## LiAgCu4Ga2S8 (space group Amm2), (010) biaxial strain, ε = +1%
DFT (r2SCAN) results
distance from gallium to the furthest atom in its first coordination sphere: 2.309 angstrom
ε_⊥ (normal to the (010) plane): -1.197 %

## LaSm5IrSe2 (space group Amm2)
MACE-MPA-0 (machine-learned potential) results
formation energy from the elements: -0.9 eV atom⁻¹

## SrMg2Hg2 (space group I4/mmm), +2.4% biaxial strain in the (100) plane
DFT-PBEsol results
V/N: 26 A^3/atom

## CaRu2BSi2 (space group P4/mmm)
BLYP results
DOS within ~0.2 eV of E_F: 0.335 states/eV per atom

## Nb3VSe10 (space group Pm), +2% biaxial strain in the (001) plane
r2SCAN+D3(BJ) results
E_strained − E_unstrained: 5.865 meV/atom
⟨σ_∥⟩ (tension positive): 1.829 GPa

## Cu2SnTe3 (space group Cmc2_1), (001) biaxial strain, ε = +1%
hybrid DFT (HSE06) results
remark: doubtful
theoretical direct gap E_g,dir: 0.490 eV

## BaZrO3 (space group I4/mcm)
DD-r2SCANH results
theoretical band gap E_g: 5.5 eV
experiment: BaZrO3 (perovskite, Pm-3m): band gap 5.0 eV (powder, optical spectroscopy)

## CuAlSnSe4 (space group I-4)
DFT (r2SCAN) results
median optical transition energy: 4.541 eV